Formula & Space group & System & Method & Volume per atom [A^3/atom] & observed \\
\hline
AuCu2Bi3 & P-3m1 & - & PET-OMat-S (machine-learned potential) & 23.4 & - \\
Zr2Rh2BiSb & R3m & - & MACE-MPA-0 (machine-learned potential) & 21.6 & - \\
wurtzite SiC & - & initially wurtzite & SevenNet-0+D3(BJ) (machine-learned potential) & 10.3 & volume = 10.34 Å³/atom (diffraction) \\
body-centered cubic Nb & - & - & GGA-PBEsol & 17.7 & volume = 17.98 Å³/atom (diffraction) \\
Si4GeC3 & P-43m & +1% uniaxial strain along [111] & r²SCAN & 12.8 & - \\
orthorhombic LaHfPt$_2$ & Amm2, no. 38 & - & LDA & 20.6 & - \\
monoclinic TaWMo$_6$ & Pm, no. 6 & -0.5% equibiaxial strain in (001) & EAM (force field) & 15.8 & - \\
hexagonal NbCrAlC & P$\bar{6}$m2, no. 187 & +0.8% equibiaxial strain in (11$\bar{2}$0) & GGA-PBEsol & 12.8 & - \\